Simulation summary

DFT (PBEsol) predicts that Sr$_2$BN$_2$I (space group R$\bar{3}$m) has a static dielectric constant κ of 8.0.

DFT (r2SCAN) gives CaAg$_2$TiS$_4$ (space group I$\bar{4}$) a static dielectric constant κ of 9.5.

DFT (r2SCAN) gives MgIn$_2$SiN$_4$ (space group I$\bar{4}$2m) a static dielectric constant κ of 10.2.

DFT (PBEsol) gives K$_2$HfF$_4$BrCl (space group Cm) (under 1.5 GPa pressure) a static dielectric constant κ of 7.4.

DFT (r2SCAN) predicts that CsMg$_4$PAs$_2$ (space group P4/mmm) (-2% biaxial strain parallel to (100)) has a static dielectric constant κ of 11.5.

DFT (PBEsol) predicts that zinc monoselenide (space group P3m1) (remark: doubtful) has a static dielectric constant κ of 10.2. In experiments on ZnSe (cubic, F-43m), the static permittivity is 9.1 (300 K).

DFT (PBEsol) predicts that SrThBr$_6$ (space group R$\bar{3}$) has a static dielectric constant κ of 7.9.

DFT (PBEsol) predicts that phosphorus(III) oxide (space group Fdd2) has a static dielectric constant κ of 5.0. Measurements on P2O3 (P21/m) find a static permittivity of 3.2 (295 K, solid at melting point, slightly impure sample).

DFT (PBEsol) predicts that CaMg$_2$CdO$_4$ (space group Cmmm) (-1.5% biaxial strain parallel to (001)) has a static dielectric constant κ of 26.5.

DFT (PBEsol) gives Rb3KPo2 (space group P-4m2) a static dielectric constant κ of 6.4.

DFT (PBEsol) predicts that BaTiP$_2$O$_8$ (space group P$\bar{3}$m1) has a static dielectric constant κ of 17.0.

DFT (r2SCAN) predicts that ilmenite-type zinc metagermanate (+1.2% biaxial strain parallel to (0001)) has a static dielectric constant κ of 15.0.

DFT (PBEsol) predicts that Cs$_4$K$_3$RbTe$_4$ (space group P$\bar{4}$3m) has a static dielectric constant κ of 6.5.

DFT (r2SCAN) predicts that BaBi$_2$ZrO$_6$ (space group R$\bar{3}$) (under 4.5 GPa pressure) has a static dielectric constant κ of 57.7.

DFT (PBEsol) predicts that SrCaNCl (space group P-3m1) has a static dielectric constant κ of 14.8.

DFT (r2SCAN) gives α-V2O5 (space group Pmmn) (+3% biaxial strain in the (100) plane, other dimensions held) a static dielectric constant κ of 17.5. In the lab, unstrained V2O5 (Pmmn) shows a static permittivity of 13.84.

DFT (PBEsol) predicts that calcium silicon nitride (space group I$\bar{4}$2d) has a static dielectric constant κ of 14.9.

DFT (PBEsol) gives Cs$_2$NaTaSe$_4$ (space group I$\bar{4}$2m) a static dielectric constant κ of 8.2.

DFT (PBEsol) gives LiScAuIn (space group F$\bar{4}$3m) (remark: doubtful) a static dielectric constant κ of 25.3.

DFT (PBEsol) predicts that dimagnesium silicate (space group P$\bar{3}$m1) (+3.6% [11$\bar{2}$0] uniaxial strain, lateral dimensions fixed) has a static dielectric constant κ of 9.7. Measurements on unstrained Mg2SiO4 (forsterite, Pnma) find a static permittivity of 6.2 (at 1 MHz).

DFT (r2SCAN) gives AgMg2GaS4 (space group I-42m) a static dielectric constant κ of 7.3.

DFT (PBEsol) predicts that K2PtS2 (space group Cmc21) has a static dielectric constant κ of 9.1.

DFT (PBEsol) predicts that Cs$_2$RbGaF$_6$ (space group C2/m) has a static dielectric constant κ of 9.7.

DFT (r2SCAN) gives ZnGa$_4$P$_4$S (space group R3m) (+1.5% biaxial strain parallel to (11$\bar{2}$0)) a static dielectric constant κ of 11.2.

DFT (PBEsol) gives rock-salt magnesium selenide (ε$_{biax}$ = +4.5% in the (110) plane, all other strains zero) a static dielectric constant κ of 29.5.

DFT (r2SCAN) gives LaCN$_2$Cl (space group P2$_1$/m) a static dielectric constant κ of 13.8.

DFT (r2SCAN) predicts that Mg5SSeTe3 (space group R3m) (+1.6% uniaxial strain along [0001]) has a static dielectric constant κ of 7.3.

r²SCAN+D3(BJ)-ATM gives LaAlIn2O6 (space group R-3) a static dielectric constant κ of 13.4.

DFT (r2SCAN) predicts that lanthanum orthotantalate (space group Cmc2$_1$) (-3.6% biaxial strain parallel to (010)) has a static dielectric constant κ of 53.2. As measured, unstrained LaTaO4 (monoclinic P21/c) has a static permittivity of 21.2 (ceramic, 300 K, infrared reflectivity fit).

r²SCAN+D3(BJ)-ATM predicts that lithium hexafluorostannate (space group P$\bar{3}$1m) has a static dielectric constant κ of 6.5.

DFT (PBEsol) predicts that RbK3Po2 (space group P-4m2) has a static dielectric constant κ of 6.5.

SOGGA predicts that Fr$_2$CaH$_4$ (space group I4/mmm) has a static dielectric constant κ of 9.5.